First-principles data

formula & space group & system & theory & remark & result & lab value \\
\hline
PbCs2Br4 & C2/m & (010) biaxial strain, ε = +1% & PET-OMat-S (machine-learned potential) & - & mean atomic volume 43.0 A^3/atom & - \\
RuPt2 & I4/mmm & - & LDA & - & calculated electronic band gap 0.00 eV & - \\
SnGeO4 & Cmmm & - & GGA-PBEsol & - & mean atomic volume 10.8 A^3/atom & - \\
ZnIn2GeN4 & Pm & - & RPA@r2SCAN & - & E_form -0.06 eV per atom & - \\
scheelite calcium tungstate & - & (001) biaxial strain, ε = +0.75% & v2-sregTM & - & calculated electronic band gap 4.33 eV & - \\
Ga3InN4 & Amm2 & - & r²SCAN & - & lowest optical phonon frequency at Γ (imaginary shown as negative) 105.4 cm⁻¹; orientation-averaged phonon thermal conductivity at 300 K 77.19 W m⁻¹ K⁻¹; orientation-averaged phonon thermal conductivity at 300 K for isotopically pure material 84.42 W m⁻¹ K⁻¹ & In0.25Ga0.75N (alloy, P63mc): thermal conductivity 2.8 W/(m K) (film, 608 nm, 295 K, time-domain thermoreflectance) \\
Zr2N & I41/amd & (001) biaxial strain, ε = +3% & r²SCAN & - & DOS within ~0.2 eV of EF 0.487 states/eV per atom; E_strain 30.29 meV per atom; half-trace of the in-plane stress tensor (compression negative) 9.145 GPa & - \\
RhCdTlI6 & P312 & - & GGA-PBEsol & - & mean atomic volume 37.3 A^3/atom & - \\
AlSrO3 & Pm-3m & - & HSE & - & calculated electronic band gap 0.00 eV & - \\
TiGe3C4 & P3m1 & - & GFN1-xTB (tight binding) & - & mean atomic volume 12.2 A^3/atom & - \\
TaSi2C3 & P3m1 & - & N12 & - & E_form 0.03 eV per atom & - \\
PbZrO4 & I-4m2 & in the unit cell of ZrSnO4 & SCAN0 & - & calculated Eg (direct) 4.987 eV & - \\
Ga4Pt3Sr & P4/mmm & - & GGA-PBEsol & - & resistivity ρ at 300 K 19.1 uOhm cm & - \\
Al3CuPt4 & P4/mmm & - & r²SCAN & - & mean atomic volume 14.1 A^3/atom & - \\
Hf5Ga2C3 & R-3m & - & r²SCAN & without LO-TO splitting & highest-frequency Γ mode without LO–TO splitting 624 cm⁻¹ & - \\
IrMo & P4/mmm & - & vdW-DF3-opt1 & - & DOS within ~0.2 eV of EF 0.524 states/eV per atom; mean magnitude of the group velocity on the Fermi surface 7.368 10⁵ m/s & - \\
Ag4SrBa3Te6 & Cm & - & PET-OMAD-S (machine-learned potential) & without LO-TO splitting & highest-frequency Γ mode without LO–TO splitting 141 cm⁻¹ & - \\
BiGa2Rh4Nb4Sb & I-4 & - & GGA-PBEsol & without LO-TO splitting & highest-frequency Γ mode without LO–TO splitting 251 cm⁻¹ & - \\
PbAlP & R3m & - & SevenNet-0 (machine-learned potential) & - & bulk modulus K 53 GPa & - \\
Ga6AsP2Sb3 & C2/m & - & GGA-PBEsol & - & DOS within ~0.4 eV of EF 0.420 states/eV per atom & - \\
Pb4ZnSSe4 & R3m & - & GGA-PBEsol & doubtful & ε∞ (isotropic average) 8.513; direction-averaged n(0) 2.918 & - \\
Zr6AgAuZn4 & I4/mmm & - & GGA-PBEsol & - & crystallographic density Dx 8.465 g/cm3; lattice constant a 4.343 angstrom; unit-cell edge length c 23.16 angstrom; average distance from Ag to its 14 nearest neighbors 3.138 angstrom; average distance from Au to its 14 nearest neighbors 3.138 angstrom & - \\
Li6AsO5I & F-43m & - & SevenNet-l3i5 (machine-learned potential) & without LO-TO splitting & highest-frequency Γ mode without LO–TO splitting 766 cm⁻¹ & - \\
Fr2RbBiH5F & I4mm & - & HSE12 & - & highest Γ-point phonon frequency of the simulation cell 1443 cm⁻¹ & - \\